FeLaF6 in Fm-3m, #225, +1.6% equibiaxial strain in (110), other strain components zero; CAM-B3LYP; largest single-site spin moment (m_max) 4.301 μB; strain energy per atom 5.506 meV atom⁻¹; mean in-plane stress (negative in compression) 2.726 GPa
AgCrO2 in Cmcm; PBEsol+U; largest single-site spin moment (m_max) 2.962 μB
Na2LiMoF6 in Fm-3m; AM05; largest single-site spin moment (m_max) 2.379 μB
RuLaBa2O6 in R-3, #148, ε_[0001] = -1%, uniaxial; DFT-LDA (remark: not the ground state); largest single-site spin moment (m_max) 1.865 μB; vs experiment: unstrained RuLaBa2O6 (P-1): ordered moment 1.96 μB (powder, for Ru, neutron diffraction)
UNa3O4 in I4/mmm, #139; TPSSh; largest single-site spin moment (m_max) 1.067 μB
ZnVCaF6 in P312, #149, in the SrVZnF6 lattice; r2SCAN+D3(BJ); largest single-site spin moment (m_max) 2.460 μB
Pb2VI6 in C2/m, #12; HSE06 hybrid DFT; largest single-site spin moment (m_max) 2.691 μB
VCa2O3 in Immm, #71, ε_[010] = +1.6%, uniaxial; HLE16; largest single-site spin moment (m_max) 2.878 μB
VAlGaInAs4 in Pm, #6, +2.4% strain along the [100] axis, no transverse cell relaxation; DFT-LDA; largest single-site spin moment (m_max) 2.256 μB
BaSrNi2O6 in Fm-3m; HSE12s; largest single-site spin moment (m_max) 1.403 μB
chalcopyrite FeAgSe2; r2SCAN meta-GGA; largest single-site spin moment (m_max) 3.518 μB
CrTiSi3C5 in P3m1, #156; PBEsol+SOC; largest single-site spin moment (m_max) 1.951 μB; largest single-atom μ_orb (magnitude) 0.020 μB